Task: estimate the hybrid DFT (HSE06) result for RbF2 in I4/mmm, No. 139 ([100] axis strained uniaxially by +2%).
Answer: minimum optical phonon frequency ω_min at the Γ point (imaginary modes negative) -34.02 cm⁻¹

Task: estimate the LDA+SOC result for Ti2Cd in I4/mmm (on the lattice of Ti2Zn) (remark: without LO-TO splitting).
Answer: highest optical phonon frequency at Γ 329 cm⁻¹

Q: What does DFT (PBEsol) give for Rb3KNa4S4 in I4mm, No. 107?
A: The mean atomic volume is 26.8 A^3/atom.

Task: estimate the WC result for SrCd2F6 in P-31m, No. 162.
Answer: elastic stiffness coefficient c33 62.44 GPa, elastic stiffness coefficient c44 34.95 GPa, highest Gamma-point phonon wavenumber of the calculated cell 415.3 cm⁻¹, Hill-averaged Poisson ratio 0.357, polycrystalline P-wave velocity 4.511 km/s and aggregate shear-wave velocity V_S 2.129 km/s

Q: What does hybrid DFT (HSE06) give for BiAuOSe in Cmme, No. 67?
A: The mean atomic volume is 19.5 A^3/atom.

Task: estimate the DFT (LDA) result for TiW3 in P4/mmm, No. 123.
Answer: mean atomic volume 15.1 A^3/atom

Q: What does hybrid DFT (HSE06) give for ZrRuGa in Imma, No. 74 (remark: doubtful: it includes the strain energy of another functional's geometry)?
A: The enthalpy of formation is -0.61 eV per atom.

Q: What does B1WC give for InS in Pnnm, No. 58 ((001) biaxial strain, ε = +0.5%)?
A: The computed band-gap energy is 2.23 eV.
Experiment gives unstrained InS (Pnnm) a band gap of 1.9 eV (single crystal, 300 K, optical measurements).